Simulation summary

Cs2Ca2TeO6 in C2/m, no. 12; diffusion Monte Carlo on cohesion (with LDA's fixed nodes, against r2SCAN); correction by diffusion Monte Carlo to the cohesive energy: -0.16 eV per atom
Ca5O4(OH)2 in P-3m1, no. 164; r2SCAN+rVV10; magnetic moment: 0.00 μB per atom
titanium nickel boride (Ti2NiB2) in P4/mbm, no. 127; r²SCAN; magnetic moment: 0.00 μB per atom
Sc5Te2 in Cmcm, no spin; r²SCAN; bulk modulus: 71 GPa
Ag3AsS4 in I-42m, no. 121, (112) facet; r²SCAN; surface energy: 0.33 J/m²
alpha-Hg3S2Cl2 in I213, no. 199; r2SCAN+rVV10; theoretical band gap: 2.43 eV; vs lab value: band gap 2.56 eV (indirect)
orthorhombic ZnSnN2 in Pna21; AMSET (on r2SCAN's bands); mobility of electrons in the cell: 3882.8 cm²/(V s); mobility of holes in the cell: 52.6 cm²/(V s)
Mn5Co3 in P4/mmm, (110) surface; r²SCAN; surface energy: 2.19 J/m²
Ca4Bi2O in I4/mmm; r²SCAN; magnetic moment: 0.00 μB per atom
As2Se3 in C2/m, no. 12; r2SCAN+rVV10; magnetic moment: 0.00 μB per atom
antiperovskite Mg3SbN; r²SCAN; bulk modulus: 86 GPa
Eu2Pd3AuGa4 in P4mm; r²SCAN; shear modulus: 19 GPa; Young's modulus: 53 GPa
Lu5Pt4 in Pnma; PBEsol+DMFT at 600 K with a fixed double counting; magnetic ions' share of the states at the poorer edge of the gap by DMFT, taken as 0 if there is no gap or a wide band sets it: 0.00 %
SrCaMgSi2O7 in P21, no. 4; r²SCAN; magnetic moment: 0.00 μB per atom
thorium nickel phosphide (Th2NiP2) in P63/mmc, no. 194; the RPA on the volume (on r2SCAN's orbitals); volume by the RPA: 20.62 Å³ per atom
yttrium iron silicide (YFe2Si2) in I4/mmm, no. 139; PBEsol; volume: 14.5 Å³ per atom
Zn3MnS4 in P3m1; PBEsol+DMFT at 600 K, paramagnetic; largest instantaneous local moment along one axis by DMFT: 4.77 μB; paramagnet's largest lasting local moment along one axis by DMFT: 4.74 μB; gap of the paramagnet by DMFT: 2.29 eV
manganese beryllium boride (Mn2Be3B2) in C2/m, no. 12; PBEsol+DMFT at 600 K with a fixed double counting; magnetic ions' share of the states at the poorer edge of the gap by DMFT, taken as 0 if there is no gap or a wide band sets it: 0.00 %
BaLaMgRuO6 in R3; r2SCAN+rVV10; magnetic moment: 0.00 μB per atom
Gd3SbO3 in C2/m, no. 12; r²SCAN; shear modulus: 45 GPa; Young's modulus: 118 GPa
Zr5AgSn3 intermetallic in P63/mcm, no. 193, (10-10) facet; r²SCAN; work function: 4.19 eV
rubidium gold oxide (RbAuO2) in Cmcm, no. 63; r²SCAN; shear modulus: 14 GPa; Young's modulus: 38 GPa
calcio-olivine (Ca2SiO4); r2SCAN+rVV10; shear modulus: 53 GPa; Young's modulus: 136 GPa; vs lab value: Ca2SiO4 (phase not stated): Young's modulus 140 GPa
erbium zirconium nitride (Er3ZrN4) in Cmmm, no. 65; r²SCAN; density: 10.09 g/cm³; energy above competing phases: 2 meV/atom; states at Fermi level: 0.14 per eV per atom
thallium thorium telluride (Tl2ThTe3) in C2/m, no. 12; r2SCAN+rVV10; bulk modulus: 31 GPa
sodium magnesium rhodium hydride (NaMgRhH6) in P-31c, no. 163; r²SCAN; volume: 10.5 Å³ per atom
chromium titanium oxide (CrTi2O5) in P-1, no. 2; HSE06; bulk modulus in HSE06: 209 GPa; shear modulus in HSE06: 97 GPa; Young's modulus in HSE06: 252 GPa
V2O3 in Ia-3; HSE06; volume: 10.3 Å³ per atom; vs lab value: V2O3 (R-3c): volume 9.86 Å³/atom (diffraction)
hafnium tantalum silicide (Hf2TaSi2) in P4/mbm, no. 127; r2SCAN, at 300 K with vibrations; volume at 300 K with vibrations by r2SCAN: 17.22 Å³ per atom
Ba2La2Cu2Ti2O11 in P4/mmm; r2SCAN+U; density: 6.42 g/cm³; energy above competing phases: -20 meV/atom
sodium manganese chloride (NaMn5Cl12) in C2/m, no. 12; r2SCAN+U+rVV10; shear modulus: 12 GPa; Young's modulus: 31 GPa
Pt5SiSb in P4/mmm, no. 123; r²SCAN; shear modulus: 25.7 GPa; Young's modulus: 74 GPa